DFT results

HSE06+D3(BJ) predicts that Bi substituting for Te in Nb2CSTe in P3m1 (1 in 7) has a calculated HOMO-LUMO energy gap ΔE<sub>HL</sub> of 0.000 eV. r²SCAN0+SOC predicts that the neutral Pb<sub>Sn</sub> defect (next to 1 Se and 5 Te) in Pb<sub>2</sub>SnSeTe<sub>2</sub> in P1, triclinic (24-atom host supercell) (remark: doubtful: the cells may differ in a second way, such as a distortion that only some of them made, so their differences needn't come from the stated change) has a calculated widest band gap in the vicinity of the Fermi level of 0.270 eV and a calculated HOMO-LUMO energy gap ΔE<sub>HL</sub> of 0.270 eV. HSE06 gives a neutral Te vacancy (site 1 of 4) in Ge3STe2 in P1 (48-atom cell) a calculated widest band gap in the vicinity of the Fermi level of 0.364 eV and a calculated HOMO-LUMO energy gap ΔE<sub>HL</sub> of 0.000 eV. LAK predicts that the As<sub>O</sub> defect (site 2 of 7) in beta-Mg<sub>2</sub>V<sub>2</sub>O<sub>7</sub> (3.57% As-doped) has a calculated widest band gap in the vicinity of the Fermi level of 1.045 eV and a calculated HOMO-LUMO energy gap ΔE<sub>HL</sub> of 0.430 eV. r2SCAN predicts that the CuCd<sub>2</sub>GaS<sub>4</sub> (010) surface in Cm, monoclinic (5.8 Å thin film) has a VBM depth below vacuum of 5.06 eV. r2SCAN predicts that a film with its surfaces parallel to the (100) planes of Cd<sub>3</sub>Zn<sub>2</sub>S<sub>5</sub> (thickness ≈ 8 Å, indexed as {110} in the underlying cubic cell, O substituted for the outermost S) has a CBM depth below vacuum of 4.28 eV. WC predicts that the Na<sub>2</sub>LiRhH<sub>6</sub> (110) surface in Fm-3m, cubic (10.2 Å thin film) (remark: doubtful: it includes the strain energy of another functional's geometry) has a surface formation energy of 0.63 J/m². vdW-DF3-opt1 gives Ta2C in Pnma a formation energy per atom of -0.66 eV/atom. Experimentally, Ta2C (P-3m1) has a formation enthalpy of -200 kJ/mol (give or take 0.033, derived from data at 1,740 to 1,900 K, at 298 K, from equilibrium pressures of CO). PBEsol predicts that CaMgCu in P-62m, hexagonal has a formation energy per atom of -0.10 eV/atom. PBEsol gives the (010) surface of Nb2Te3 in P21/m (3.6 Å film) a density of states within about 0.2 eV of the Fermi energy of 0.930 states/eV per atom. HSE06 gives the CoPt<sub>8</sub> (100) surface in I4/mmm, tetragonal (12.4 Å thin film) a net spin moment of 0.61 μB/atom. r2SCAN predicts that the CaCoPdGe<sub>2</sub> (100) surface in I-4m2, tetragonal (6.1 Å thin film) (remark: doubtful) has a net spin moment of 0.19 μB/atom. BEEF-vdW gives Sc<sub>7</sub>WSi<sub>16</sub> in Cc, monoclinic (large pair separation) (remark: doubtful: it includes the strain energy of another functional's geometry) an energy change ΔE on forming the pair from isolated defects of 0.072 eV. vdW-DF2 gives the neutral Al<sub>Hf</sub> defect in Hf<sub>2</sub>PdAl<sub>3</sub> in P6<sub>3</sub>/mmc, hexagonal (36-atom host supercell) a density of states within about 0.4 eV of the Fermi energy of 0.694 states/eV per atom. HSE06 gives the Ni<sub>V</sub> defect in bcc V (site fraction 1/32) a density of states within about 0.4 eV of the Fermi energy of 1.116 states/eV per atom. r²SCAN+SOC gives the WPt<sub>4</sub>Cu<sub>3</sub> (100) surface in I4/mmm, tetragonal (9.7 Å thin film) a WF of 5.13 eV.